Computed values

compound  symmetry  case  experimental value  functional  remark  result
rhombohedral ordered Ba$_{0.25}$Sr$_{0.75}$Te$_{0.5}$Se$_{0.5}$  R3m  -  -  r2SCAN  -  modulus of rigidity 24 GPa; Young's modulus 59 GPa
monoclinic ordered Ba$_{0.5}$Ca$_{0.5}$WO$_4$  C2/m  -  -  an estimate of Ce³⁺'s light (r2SCAN+U ΔSCF and a learned potential's force constants)  -  predicted Stokes shift ΔS of the Ce³⁺ activator 0.38 eV; estimated bandwidth of each component of the Ce³⁺ emission doublet at room temperature 261 meV
TiCuAg2  Pmmn  -  -  r2SCAN  -  cell volume per atom 15.6 Å³/atom
triclinic PbHg$_{10}$TcTe$_4$S$_8$  P1  -  -  r2SCAN+rVV10  -  net magnetic moment μ 0.00 μB per atom
CsK2Bi2Ta3O12  C2/m  -  -  r2SCAN  -  formation enthalpy -2.40 eV atom⁻¹
Mn2Ni3Si  P63/mmc  (21-30) surface  -  r2SCAN  -  vacuum work function 4.20 eV
Ba6Mg23  Fm-3m  -  -  PBEsol  -  density 2.69 g/cm³; energy relative to competing phases -2 meV per atom; N(E$_F$) 0.71 per eV per atom
tetragonal Ta$_{11}$Ru$_6$Hg$_2$  I4/mmm  (001) surface  -  r2SCAN  on (001), next to Ru  r2SCAN E$_{act}$ for O$_2$_ads dissociation 0.35 eV; r2SCAN energy of O$_2$ fragments coadsorbed on neighboring sites -1.99 eV
tetragonal Sr$_2$HfGeO$_6$  I4/m  -  -  r2SCAN  -  energy of the next band above the CBM at the same k-point, relative to the CBM 0.77 eV; minimum splitting between the top two valence bands near the VBM 0.00 eV; hole effective mass in the lightest direction 1.14 mₑ; highest hole effective mass in any crystal direction 2.61 mₑ; absolute VBM offset between spin channels 0.00 eV; vertical energy spacing from the valence band edge to the next band below 0.00 eV
monoclinic ZnCoP$_2$S$_6$  P2$_1$  -  -  HSE06  -  calculated E$_{gap}$ 2.64 eV
monoclinic In$_2$Ge$_2$O$_7$  P2$_1$/c  -  In2Ge2O7 (C2/m): volume = 12.54 Å³/atom (diffraction)  r2SCAN+rVV10  -  cell volume per atom 12.7 Å³/atom
orthorhombic TiSb$_2$  Pnma  (100) surface  -  r2SCAN+rVV10  -  vacuum work function 4.68 eV
orthorhombic ZnMoTeO$_6$  P2$_1$2$_1$2  -  -  HSE06  -  net magnetic moment μ 0.00 μB per atom
ZnSc4N3  P63/mmc  -  -  r2SCAN  with most of the surface rearranged  elongation of the equilibrium crystal shape 1.18; equilibrium crystal shape (ECS) flatness 1; Wulff area fraction of the main facet family 63 %; weighted surface energy γ̄ (Wulff shape) 1.40 J m-2; formation energy of a 5 nm nanoparticle -1.508 eV atom⁻¹
cubic Ca$_3$SnTe$_4$  Pm$\bar{3}$m  (310) surface  -  r2SCAN  -  E$_{surf}$ 0.43 J m-2
Al2CmN3  Cmc21  -  -  HSE06  -  calculated smallest direct gap 2.36 eV; calculated SOC-corrected band gap 2.25 eV